{"compound": "bismuth selenoiodide (BiSeI)", "space_group": "Pnma", "method": "DFT (LDA)", "energy of formation [eV/atom]": -0.6, "experimental value": "formation enthalpy = -102.4 kJ/mol (powder, 298 K, EMF with an ionic-liquid electrolyte)"}
{"compound": "ordered Hf₀.₅Ti₀.₅O₂", "space_group": "P2₁/m", "method": "MACE-MPA-0 (machine-learned potential)", "energy of formation [eV/atom]": -3.4, "experimental value": "HfTiO4 (orthorhombic alpha-PbO2 type, disordered, Pbcn): formation enthalpy = -2034 kJ/mol, or -3.513 eV/atom (powder, 298 K, oxide-melt solution calorimetry with tabulated oxide enthalpies)"}
{"compound": "chalcopyrite-type zinc tin phosphide", "method": "DFT-PBE", "energy of formation [eV/atom]": -0.2, "experimental value": "formation enthalpy = -86.6 kJ/mol"}
{"compound": "LaY5Nb2O14", "space_group": "C2/m", "method": "MACE-MPA-0 (machine-learned potential)", "energy of formation [eV/atom]": -3.4}
{"compound": "HfTiNbN₃", "space_group": "I4mm", "method": "DFT-PBEsol", "energy of formation [eV/atom]": -1.7}
{"compound": "PbSiGe₂", "space_group": "Cm", "method": "DFT-PBEsol", "energy of formation [eV/atom]": 0.2}
{"compound": "TaMoN₂", "space_group": "P3̄m1", "method": "DFT-PBE", "energy of formation [eV/atom]": -0.7}
{"compound": "ordered TlGaSe₀.₅Te₀.₅S", "space_group": "Pma2", "method": "DFT (r2SCAN)", "remark": "doubtful: it includes the strain energy of another functional's geometry", "energy of formation [eV/atom]": -0.6}
{"compound": "Hf₅ZrN₆", "space_group": "P6̄m2", "method": "PET-OMat-S (machine-learned potential)", "energy of formation [eV/atom]": -1.8}
{"compound": "WReSe4", "space_group": "Cm", "method": "PBE+rVV10L", "remark": "doubtful: it includes the strain energy of another functional's geometry", "energy of formation [eV/atom]": -0.3}
{"compound": "TiTaSi₄", "space_group": "P2₁/m", "method": "WC", "energy of formation [eV/atom]": -0.5}
{"compound": "PtNiGeSi", "space_group": "P2₁/m", "method": "DFT-PBE", "energy of formation [eV/atom]": -0.5}
{"compound": "titanium orthosilicate (TiSiO₄)", "space_group": "P2", "method": "MACE-MPA-0 (machine-learned potential)", "energy of formation [eV/atom]": -3.1}
{"compound": "CaLa₃Sn₂", "space_group": "P3̄m1", "method": "DFT-PBE", "energy of formation [eV/atom]": -0.6}
{"compound": "Zn₄TeSe₂O", "space_group": "P4̄2m", "method": "TPSS", "energy of formation [eV/atom]": -0.6}
{"compound": "Mo₆AlPt", "space_group": "Pm3̄", "method": "DFT-PBEsol", "energy of formation [eV/atom]": -0.2}
{"compound": "NiTi₂", "space_group": "Fm3̄m", "method": "DFT-PBE", "remark": "doubtful: it includes the strain energy of another functional's geometry", "energy of formation [eV/atom]": 0.1, "experimental value": "NiTi2 (Fd-3m): formation enthalpy = -0.289 eV/atom (298 K)"}
{"compound": "Ba₃Pb₂Ge₇", "space_group": "C2/m", "method": "PET-OMAD-S (machine-learned potential)", "energy of formation [eV/atom]": -0.3}
{"compound": "ReW₂MoO₁₂", "space_group": "P4mm", "method": "DFT (r2SCAN)", "remark": "doubtful: it includes the strain energy of another functional's geometry", "energy of formation [eV/atom]": -2.1}
{"compound": "IrAsI", "space_group": "P3m1", "system": "2D form, 1 layer", "method": "PBE+D3(BJ)", "energy of formation [eV/atom]": 0.1}
{"compound": "Ti₂CN", "space_group": "R3̄m", "method": "DFT-PBEsol", "energy of formation [eV/atom]": -1.5}
{"compound": "RuIn3", "space_group": "P42/mnm", "method": "PET-OMAD-S (machine-learned potential)", "energy of formation [eV/atom]": -0.1}
{"compound": "ordered K₄Zn₀.₅Hg₀.₅PAs", "space_group": "Pm", "method": "DFT-PBEsol", "energy of formation [eV/atom]": -0.4}
{"compound": "B-tantala", "space_group": "C2/c", "method": "DFT-PBEsol", "energy of formation [eV/atom]": -2.9, "experimental value": "Ta2O5 (phase not stated): formation enthalpy = -2090 kJ/mol (298 K)"}